DFT results

Ca3Zr2TiN6 (C2/m) was studied in AM05 (remark: doubtful: the gap is so narrow that the bands may be inverted), where its conduction-band effective mass equals 0.25 m₀. LuCr₂Si₂ (No. 139) was studied in HSEsol, where its N(E) within ~0.2 eV of E_F equals 0.267 states/eV per atom and its largest on-site spin moment equals 3.352 μ_B. Within DFT-HSE06, ordered Hf₀.₅Zr₀.₅B₂ (No. 191) (on the lattice of HfTaB4) is found to have a calculated VBM–CBM gap of 0.00 eV. AlNbO4 (P2/c) was studied in evGW0@r2SCAN, where its calculated VBM–CBM gap equals 5.26 eV. Within DFT-r2SCAN, TaTi₂Ru (No. 123) (on the lattice of ZrTi2Ru) is found to have an in-plane ρλ product of 8.401 10⁻¹⁶ Ω m² and a ρ_0λ along c of 19.80 10⁻¹⁶ Ω m². Within DFT-PBEsol, O3-NaCoO2 (R-3m) is found to have a ΔE_f of -1.37 eV atom⁻¹. Within rMS-RPBEl, TiIrCu₂ (No. 123) is found to have a N(E) within ~0.2 eV of E_F of 0.833 states/eV per atom and a Fermi-surface average of v_F of 2.792 10⁵ m/s. copper aluminum ditelluride (No. 122) was studied in DD-RSH-CAM, where its calculated VBM–CBM gap equals 2.43 eV. As measured, it has a band gap of 2.06 eV. Within WC, ordered Mg₀.₅Zn₀.₅O (No. 129) is found to have a calculated minimum vertical band gap of 3.020 eV. Measurements on Mg0.5Zn0.5O (alloy, P63mc) find a band gap of 4.5 eV (film). Within DFT-r2SCAN, ordered Mg₀.₅Hg₀.₅InF₅ (No. 2) is found to have a calculated minimum vertical band gap of 3.210 eV. Within DFT (LDA), rock-salt gallium telluride (No. 225) is found to have a volume per atom of 24.4 Å³/atom. In experiments on GaTe (C2/m), the volume is 29.94 Å³/atom (diffraction). Within rVV10, BiIn₂SbTe₆ (No. 8) (remark: without LO-TO splitting) is found to have a highest optical phonon frequency at Γ of 148 1/cm. Within DFT-r2SCAN, Nb2IrCu (P4/mmm) (on the lattice of Nb2IrPd) is found to have a ⟨d_NN⟩ of 2.808 Å and an average distance from the Cu site to its 12 nearest neighbors of 2.847 Å. Within GW (G0W0@r2SCAN), SiGe (Imm2) is found to have a calculated minimum vertical band gap of 0.925 eV. Within DFT-HSE06, ordered Sn₀.₁₂₅Si₀.₈₇₅ (No. 25) (on the lattice of GeSi7) is found to have a calculated minimum vertical band gap of 0.850 eV. AlSb₂O₄Br (No. 123) was studied in DFT-r2SCAN, where its harmonic mean of the directional hole effective masses equals 0.689 m₀ and its median photon energy of the optical transitions equals 6.115 eV. Within DFT-PBEsol, Gd₃TiO (No. 115) (on the lattice of Gd3ZrO) (remark: doubtful) is found to have a N(E) within ~0.4 eV of E_F of 1.199 states/eV per atom, a highest zone-center phonon frequency of the computed cell of 373.1 1/cm and a largest on-site spin moment of 6.942 μ_B. ordered Hg₀.₅Zn₀.₅Te (No. 156) was studied in DFT-HSE06, where its ΔE_f equals -0.42 eV atom⁻¹. Within PBEsol on HSE06 bands + spin-orbit coupling, Mg2SSe (R-3m) is found to have a mean mobility of electrons over crystal directions at 300 K of 139.4 cm2/V·s, a μ_n (⊥ c, T = 300 K) of 140.2 cm2/V·s, a 300 K electron mobility along the crystallographic c-axis of 138.0 cm2/V·s, an electron mobility μ_n (avg. in strained plane, T = 300 K) of 140.2 cm2/V·s, an out-of-plane component of the electron mobility μ_n under in-plane strain (300 K) of 138.0 cm2/V·s and an orientation-averaged mobility of holes at 300 K of 35.07 cm2/V·s. Ca₂SF₂ (No. 164) (+3% shear strain between [0001] and [1-100]) was studied in DFT-PBEsol, where its lowest optical phonon frequency at Γ (imaginary shown as negative) equals 150.2 1/cm, its direction-averaged optical dielectric constant equals 3.450 and its orientationally averaged refractive index in the long-wavelength limit equals 1.857. HfV2C2 (R-3m) was studied in DFT-r2SCAN, where its density equals 8.728 g/cc, its ⟨d_NN⟩ equals 2.084 Å, its lattice constant a equals 3.051 Å, its length of lattice vector c equals 21.56 Å and its average distance from the Hf site to its 6 nearest neighbors equals 2.286 Å. Within DFT-PBEsol, ordered CdS₀.₂Se₀.₄Te₀.₄ (No. 160) (remark: doubtful) is found to have a c-axis lattice thermal conductivity at 300 K of 3.083 W m-1 K-1. MgNi2Cu3 (P6/mmm) was studied in EAM (force field) (remark: without LO-TO splitting), where its highest optical phonon frequency at Γ equals 310 1/cm. titanium nitride (No. 189) was studied in SevenNet-0 (machine-learned potential), where its lowest optical phonon frequency at Γ (imaginary shown as negative) equals 85.47 1/cm. Within DFT-PBEsol, MoNi3 (Pm-3n) is found to have a volume per atom of 11.6 Å³/atom. When MoNi3 (Pmmn) is measured, the volume is 11.90 Å³/atom (diffraction). LaScSbTe (R3m) was studied in DFT-PBEsol, where its N(E) within ~0.2 eV of E_F equals 0.469 states/eV per atom, its Fermi-surface average of v_F equals 5.401 10⁵ m/s, its VRH shear modulus G equals 33.05 GPa, its Hill-averaged Young's modulus equals 84.60 GPa, its C11 equals 106.2 GPa and its C12 equals 33.82 GPa. Within mBEEF, Mo₃Ir (No. 223) (-2% uniaxial strain along [111]) is found to have a N(E) within ~0.2 eV of E_F of 1.023 states/eV per atom, an elastic strain energy of 5.531 meV per atom and a uniaxial normal stress (compression negative) of -5.575 GPa. Ga2Al3As5 (Imm2) was studied in r2SCAN+rVV10 (remark: doubtful: it includes the strain energy of another functional's geometry), where its ΔE_f equals -0.54 eV atom⁻¹. ScGa₅N₆ (No. 115) was studied in DFT-PBEsol, where its Debye temperature (elastic) equals 545.2 K. Within DFT (LDA), Cd4SSeTe2 (P-42m) (remark: doubtful: it includes the strain energy of another functional's geometry) is found to have a ΔE_f of -0.44 eV atom⁻¹. Within BLYP, FeBi₂ (No. 58) (remark: doubtful: it includes the strain energy of another functional's geometry) is found to have a ΔE_f of 0.32 eV atom⁻¹. Within DFT-HSE06, CaAgInSe₃ (No. 8) is found to have a ΔE_f of -0.99 eV atom⁻¹.